{"compound": "Au3AgBi2", "space_group": "I4/mmm", "method": "optB88-vdW", "E_form [eV/atom]": 0.1}
{"compound": "La2Y2Ge2O", "space_group": "I4/mmm", "system": "in the unit cell of La2Y2Sn2O", "method": "r2SCAN-L", "theoretical energy band gap [eV]": 0.0}
{"compound": "ScZr2", "space_group": "I4/mmm", "method": "DFT (PBEsol)", "lowest optical-branch frequency at the BZ center (negative for an imaginary mode) [1/cm]": 78.76}
{"compound": "ordered PbSe0.8Te0.2", "space_group": "C2/m", "method": "HISS", "Debye temperature from elastic constants [K]": 205.7}
{"compound": "LaAu4Zn", "space_group": "F-43m", "method": "DFT (PBEsol)", "volume per atom [Å³ per atom]": 20}
{"compound": "L12 Pd3Sn", "space_group": "Pm-3m", "method": "DFT (PBEsol)", "volume per atom [Å³ per atom]": 16, "measured": "volume = 15.61 Å³/atom (diffraction)"}
{"compound": "Ti2SnS3Se3", "space_group": "P3m1", "system": "in the unit cell of Hf2SnS3Se3", "method": "optB88-vdW", "theoretical energy band gap [eV]": 0.0}
{"compound": "TaRuN", "space_group": "P4/nmm", "method": "PET-OMAD-S (machine-learned potential)", "Hill-averaged shear modulus GH [GPa]": 154.1, "Young's modulus E in the Hill approximation [GPa]": 395.1, "second-order elastic constant C11 [GPa]": 511.3, "second-order elastic constant C12 [GPa]": 274.4, "second-order elastic constant C13 [GPa]": 191.1, "second-order elastic constant C33 [GPa]": 420.8}
{"compound": "In2AlP2As", "space_group": "I-4m2", "method": "GFN1-xTB (tight binding)", "Hill-averaged shear modulus GH [GPa]": 22.64, "Young's modulus E in the Hill approximation [GPa]": 60.93, "second-order elastic constant C11 [GPa]": 103.9, "second-order elastic constant C12 [GPa]": 40.95, "second-order elastic constant C13 [GPa]": 55.17, "second-order elastic constant C33 [GPa]": 81.13}
{"compound": "NbVO5", "space_group": "Ama2", "system": "+2.4% biaxial strain in the (001) plane", "method": "HSE06 hybrid DFT", "theoretical minimum direct energy gap [eV]": 3.425}
{"compound": "NaScH4", "space_group": "Cmcm", "method": "r2SCAN+D3(BJ)", "lowest optical-branch frequency at the BZ center (negative for an imaginary mode) [1/cm]": -423.9, "mean high-frequency relative permittivity": 4.448, "isotropically averaged refractive index n(λ → ∞)": 2.109}
{"compound": "PF3", "space_group": "Ama2", "method": "r2SCAN+D3(BJ)", "remark": "doubtful", "length of lattice vector a [angstrom]": 7.939, "length of lattice vector b [angstrom]": 8.044, "length of lattice vector c [angstrom]": 4.319}
{"compound": "SiC2N4", "space_group": "Pn-3m", "system": "P = 2 GPa", "method": "r2SCAN meta-GGA", "remark": "without LO-TO splitting", "highest Γ-point phonon frequency [1/cm]": 2497}
{"compound": "MgYScIn", "space_group": "F-43m", "method": "SG4", "compression modulus [GPa]": 60}
{"compound": "Al3GaP2As2", "space_group": "Amm2", "method": "DFT (PBEsol)", "volume per atom [Å³ per atom]": 22}
{"compound": "GaAsO4", "space_group": "I41/amd", "method": "DFT (PBEsol)", "volume per atom [Å³ per atom]": 10, "measured": "GaAsO4 (P3121): volume = 13.61 Å³/atom (173 K, diffraction)"}
{"compound": "ordered Ta1.5Nb1.5Ir", "space_group": "R32", "method": "MACE-MPA-0 (machine-learned potential)", "second-order elastic constant C44 [GPa]": 92.69, "VRH Poisson's ratio": 0.348, "longitudinal sound velocity vl (polycrystalline) [km/s]": 4.970, "polycrystalline transverse sound velocity [km/s]": 2.400, "Debye temperature from elastic constants [K]": 311.2}
{"compound": "Mg2Hf3Cu", "space_group": "P4/mmm", "method": "DFT (PBEsol)", "polarization-averaged intraband plasma energy [eV]": 4.516, "ωp (basal plane) [eV]": 5.317, "Drude plasma energy ħω_p along the c axis [eV]": 2.155, "directionally averaged resistivity–mean free path product [10⁻¹⁶ Ω m²]": 10.12, "ab-plane ρ × λ [10⁻¹⁶ Ω m²]": 7.304, "ρ × λ parallel to the c axis [10⁻¹⁶ Ω m²]": 44.40}
{"compound": "Mg4SSeTe2", "space_group": "Cm", "method": "DFT (PBEsol)", "Debye temperature from elastic constants [K]": 221.0}
{"compound": "C11b Cr2Al", "space_group": "I4/mmm", "system": "-1.6% biaxial strain in the (110) plane", "method": "optB88-vdW", "mean density of states in a window of roughly ±0.2 eV centred on EF [states/eV per atom]": 0.846, "average Fermi velocity [10⁵ m/s]": 2.742, "E_strained − E_unstrained [meV per atom]": 7.850, "mean biaxial stress (tension positive) [GPa]": -6.306}
{"compound": "KB3S5", "space_group": "P1", "method": "r2SCAN meta-GGA", "volume per atom [Å³ per atom]": 21}
{"compound": "wurtzite AlN", "system": "+1.5% shear deformation between [0001] and [1-100]", "method": "HSE06 hybrid DFT", "theoretical minimum direct energy gap [eV]": 5.634, "E_strained − E_unstrained [meV per atom]": 0.892, "shearing stress (τ) [GPa]": 1.848, "measured": "unstrained AlN (wurtzite, P63mc): band gap = 6.0 eV (300 K)"}
{"compound": "LiCu3O2", "space_group": "P2", "method": "PBEsol+D3", "electron effective mass [m₀]": 0.99}
{"compound": "Cd2PCl2", "space_group": "C2/m", "method": "r2SCAN meta-GGA", "theoretical minimum direct energy gap [eV]": 2.677}